First-principles data

[PET-MAD-S 1.6 (machine-learned potential)] trigonal TiTaNbRu3 (space group #156) (remark: without LO-TO splitting): ω_max(Γ) = 233 1/cm
[PBEsol] Pb2CdSSe2 (space group Imm2) (remark: without LO-TO splitting): ω_max(Γ) = 189 1/cm
[PBEsol] tetragonal Nb4Mn (space group #87) (remark: without LO-TO splitting): ω_max(Γ) = 258 1/cm
[PET-OMAD-S (machine-learned potential)] monoclinic Sr2Cd4AlInSi2 (space group #5), pressurized to 1 GPa (remark: without LO-TO splitting): ω_max(Γ) = 328 1/cm
[HSE06+D3(BJ)] trigonal WMoS3Te (space group #156), lattice parameters set to WVS3Te values (remark: without LO-TO splitting): ω_max(Γ) = 485 1/cm
[r2SCAN] tetragonal MgCdPb2Sb4 (space group #82) (remark: without LO-TO splitting): ω_max(Γ) = 255 1/cm
[PET-OMat-S (machine-learned potential)] trigonal SnGe4Si7 (space group #156) (remark: without LO-TO splitting): ω_max(Γ) = 468 1/cm
[PET-OMAD-S+D3(BJ) (machine-learned potential)] rhombohedral LiMgP (space group #166) (remark: without LO-TO splitting): ω_max(Γ) = 399 1/cm
[MACE-MPA-0 (machine-learned potential)] rhombohedral In2Te (space group #166), pressurized to 2 GPa (remark: without LO-TO splitting): ω_max(Γ) = 119 1/cm
[PET-OMAD-S+D3(BJ) (machine-learned potential)] Hf2SnSSe5 (space group P3m1), +1.6% uniaxial strain along [11-20] (remark: without LO-TO splitting): ω_max(Γ) = 291 1/cm
[CHGNet 0.3.0+D3(BJ) (machine-learned potential)] trigonal HfZr4S3Se7 (space group #156), +1% uniaxial deformation along [11-20] (remark: without LO-TO splitting): ω_max(Γ) = 289 1/cm
[optPBE-vdW] hexagonal Hf2S (space group #194), uniaxial ε_[11-20] = +2.4%, ε⊥ = 0 (remark: without LO-TO splitting): ω_max(Γ) = 294 1/cm
[PET-MAD-S 1.6 (machine-learned potential)] monoclinic RbSnTe2F (space group #11) (remark: without LO-TO splitting): ω_max(Γ) = 357 1/cm
[PBE0] orthorhombic Al3In2As5 (space group #44) (remark: without LO-TO splitting): ω_max(Γ) = 360 1/cm
[r2SCAN] trigonal CoPdNi4 (space group #156), uniaxial ε_[11-20] = +2.4%, ε⊥ = 0 (remark: without LO-TO splitting): ω_max(Γ) = 276 1/cm
[SevenNet-0 (machine-learned potential)] rhombohedral Ba2PdCu (space group #160) (remark: without LO-TO splitting): ω_max(Γ) = 115 1/cm
[PBEsol] orthorhombic In5Sb3S3 (space group #25) (remark: without LO-TO splitting): ω_max(Γ) = 354 1/cm
[LDA] monoclinic PoCl (space group #12) (remark: doubtful: it relaxed to a cell whose proportions differ from the given one's by over 8%; without LO-TO splitting): ω_max(Γ) = 191 1/cm
[HSE06] fergusonite LuNbO4, under biaxial strain of +2% in the (001) plane, other dimensions fixed (remark: without LO-TO splitting): ω_max(Γ) = 816 1/cm
[LDA] Si5GeSn4 (space group I-4m2) (remark: without LO-TO splitting): ω_max(Γ) = 374 1/cm
[r2SCAN+D3(BJ)] orthorhombic Ba2ZnO3 (space group #71) (remark: without LO-TO splitting): ω_max(Γ) = 429 1/cm
[PET-OMat-S (machine-learned potential)] orthorhombic Li4Al3 (space group #71) (remark: without LO-TO splitting): ω_max(Γ) = 373 1/cm
[Stillinger-Weber (force field)] Cd4HgS5 (space group I-4m2) (remark: without LO-TO splitting): ω_max(Γ) = 381 1/cm
[r2SCAN] rhombohedral NiCoO2 (space group #166) (remark: without LO-TO splitting): ω_max(Γ) = 754 1/cm
[rev-vdW-DF2] 2H-MoTe2 (space group #194), -1% uniaxial deformation along [11-20] (remark: without LO-TO splitting): ω_max(Γ) = 284 1/cm [expt.: unstrained MoTe2 (P63/mmc): highest zone-centre phonon 290 cm⁻¹ (micro-Raman)]
[PBEsol] tetragonal Ti4Si3GeSe4 (space group #121) (remark: doubtful: differences from other cells or methods may come from unequal k-meshes, smearings or other settings; without LO-TO splitting): ω_max(Γ) = 425 1/cm
[PBEsol] tetragonal ZnGa2SiAs4 (space group #121), (100)-plane biaxial strain: -2% (remark: without LO-TO splitting): ω_max(Γ) = 391 1/cm
[PET-OMat-S (machine-learned potential)] cubic HfZrRe4 (space group #216) (remark: without LO-TO splitting): ω_max(Γ) = 251 1/cm
[PBEsol] cubic ZnRh2In (space group #225), lattice parameters set to FeRh2In values (remark: without LO-TO splitting): ω_max(Γ) = 213 1/cm
[PBEsol] CsF2 (space group I4/mmm) (remark: doubtful: the cell may not be fully relaxed; without LO-TO splitting): ω_max(Γ) = 303 1/cm
[PBEsol] cubic Ta2WRu (space group #225) (remark: without LO-TO splitting): ω_max(Γ) = 209 1/cm
[PBEsol] cubic La4C3 (space group #220) (remark: without LO-TO splitting): ω_max(Γ) = 421 1/cm